Computed values

fluorite CdF2 [Fm-3m]; DD-RSH-CAM; calculated band gap: 8.1 eV [lab value: band gap 8.0 eV (approximate)]
tetragonal KAu2SbSe4 [I-42m], on the lattice of KAg2SbSe4; r²SCAN; calculated band gap: 0.0 eV
tetragonal YCuAl5 [P4/mmm]; BLYP; calculated band gap: 0.0 eV
orthorhombic HfWZr2C4 [Pmmm], on the lattice of HfWTi2C4; r²SCAN+SOC; calculated band gap: 0.0 eV
cubic Mn3Pt [Pm-3m], +3% biaxial strain in the (110) plane, other dimensions held; AM05; calculated band gap: 0.0 eV [lab value: unstrained Mn3Pt (cubic L1_2, Pm-3m): band gap 0 eV (metallic, no gap)]
tetragonal TaTiNb4Si4 [P4/m], -0.5% biaxial strain in the (001) plane; HSE03; calculated band gap: 0.0 eV
monoclinic Zn3PI3 [Pm], -1.2% uniaxial strain along [100]; HSE06; calculated band gap: 3.0 eV
tetragonal K2NaLiS2 [P-4m2]; GGA-PBEsol; calculated band gap: 2.8 eV
monoclinic Cu2HgSnS3Te [Cm]; HISS (remark: doubtful); calculated band gap: 1.1 eV
trigonal BeZn5S3Te3 [P3m1]; r²SCAN; calculated band gap: 0.8 eV
cubic AgBC4N4 [P-43m]; DSH; calculated band gap: 9.0 eV
orthorhombic Rb2PtO2 [Immm]; HSE06; calculated band gap: 3.2 eV
cubic LiScNiGe [F-43m], on the lattice of LiScNiSi; GGA-PBEsol; calculated band gap: 0.7 eV
cubic LiYRhBi [F-43m]; HSE06; calculated band gap: 0.5 eV
triclinic Te2O3F2 [P-1], +1% biaxial strain in the (001) plane; HSE06+D3(BJ); calculated band gap: 4.8 eV
cubic GeSi5N8 [F-43m]; DD-r²SCANH; calculated band gap: 5.5 eV
monoclinic Ag2HgGeS3Te [Cm], +3% biaxial strain in the (001) plane, other dimensions held; r²SCAN0 (remark: doubtful); calculated band gap: 1.6 eV
tetragonal Zr2Co [I4/mcm]; LDA (VWN); calculated band gap: 0.0 eV [lab value: band gap 0 eV (a metal, no gap)]
monoclinic Cs2KRbAu2P2 [Pm]; DSH; calculated band gap: 2.1 eV
tetragonal ScAgS2 [P-421m]; HSE06; calculated band gap: 1.7 eV
tetragonal LaAuGa6 [P4/mmm], at 15 GPa; GGA-PBEsol; calculated band gap: 0.0 eV
tetragonal CdZr2Au3 [P4/mmm]; LDA; calculated band gap: 0.0 eV
cubic LaFeF6 [Fm-3m], +1.6% biaxial strain in the (110) plane, other dimensions held; CAM-B3LYP; calculated band gap: 8.5 eV
rhombohedral NaScBi2O6 [R3]; N12; calculated band gap: 0.9 eV
tetragonal MgMnPt4Au2N2 [I4/mmm]; HSE06 (remark: not the ground state); calculated band gap: 0.0 eV
rhombohedral Mg2CdZnO4 [R3m]; DD-r²SCANH; calculated band gap: 3.9 eV
orthorhombic Mg2GeZnO4 [Pmm2], on the lattice of Mg2SnZnO4; RS-DDH; calculated band gap: 2.7 eV
tetragonal VAu2 [I4/mmm]; HSE06 (remark: not the ground state); calculated band gap: 0.0 eV
tetragonal Ti2Pt2Ni2InAl [P-4m2]; HSE06; calculated band gap: 0.0 eV
orthorhombic Co2Sn3Pb [Fmm2]; HISS+SOC; calculated band gap: 0.0 eV
tetragonal CuAlTe2 [I-42d]; HSE06; calculated band gap: 2.2 eV [lab value: band gap 2.06 eV]
tetragonal Mo5Ru [P4/mmm]; LDA+SOC; calculated band gap: 0.0 eV